Simulation summary

DFT-r2SCAN run on ZnTi4N2S [P-6m2, hexagonal] finished: average volume per atom = 13 Å³/atom
DFT-r2SCAN run on Pt4GaGe [P4/mmm, tetragonal] finished: average volume per atom = 16 Å³/atom
r2SCAN+U run on Ca6Co3FeO12 [C2, monoclinic] finished: average volume per atom = 11 Å³/atom
DFT-r2SCAN run on Na2(OH)I [P21/m, monoclinic] finished: average volume per atom = 19 Å³/atom
DFT-r2SCAN run on CsRbGeF6 [P312] finished: average volume per atom = 22 Å³/atom
DFT-r2SCAN run on Tb5Dy3N8 [R-3m, rhombohedral] finished: average volume per atom = 15 Å³/atom
r2SCAN+U+rVV10 run on CsMnPuI6 [P312, trigonal] finished: average volume per atom = 49 Å³/atom
r2SCAN+rVV10 run on RbAgCdCl4 [P21/m, monoclinic] finished: average volume per atom = 28 Å³/atom
r2SCAN+rVV10 run on GaGe3Cl7 [C2/m, monoclinic] finished: average volume per atom = 24 Å³/atom
DFT-r2SCAN run on Ba4Pt2Au [I-42d, tetragonal] finished: average volume per atom = 34 Å³/atom
DFT-r2SCAN run on Ba2Ca3Ga2 [C2/m, monoclinic] finished: average volume per atom = 37 Å³/atom
r2SCAN+rVV10 run on C6H4O2N2 [P-1, triclinic] finished: average volume per atom = 10 Å³/atom; vs experimental value: volume 10.42 Å³/atom (100 K, diffraction)
DFT-r2SCAN run on Y2CrAgC [P4/mmm] finished: average volume per atom = 20 Å³/atom
r2SCAN+U run on Np3O8 (trineptunium octoxide) [Cmmm, orthorhombic] finished: average volume per atom = 15 Å³/atom
DFT-r2SCAN run on Ce3PN5 [I4/mcm, tetragonal] finished: average volume per atom = 13 Å³/atom
DFT-r2SCAN run on NiRh3Ir3 [P63/m, hexagonal] finished: average volume per atom = 14 Å³/atom
DFT-r2SCAN run on Ba2Pt4CuZn3 [P-4m2, tetragonal] finished: average volume per atom = 20 Å³/atom
DFT-r2SCAN run on Ca3Ta3NbN8 [R-3m, rhombohedral] finished: average volume per atom = 13 Å³/atom
DFT-r2SCAN run on Ag3In(IO3)6 [P-1] finished: average volume per atom = 16 Å³/atom; vs experimental value: volume 15.72 Å³/atom (296 K, diffraction)
r2SCAN+U run on Mg2CrTaO6 [P21/m] finished: average volume per atom = 10 Å³/atom
r2SCAN+rVV10 run on Cs2AuI4 [P4/mmm, tetragonal] finished: average volume per atom = 49 Å³/atom
r2SCAN+rVV10 run on CsLuNiSe3 [P21/m] finished: average volume per atom = 29 Å³/atom
DFT-r2SCAN run on CaMg5Ag2 [Immm, orthorhombic] finished: average volume per atom = 23 Å³/atom
DFT-r2SCAN run on SrGaF6 [Fm-3m] finished: average volume per atom = 20 Å³/atom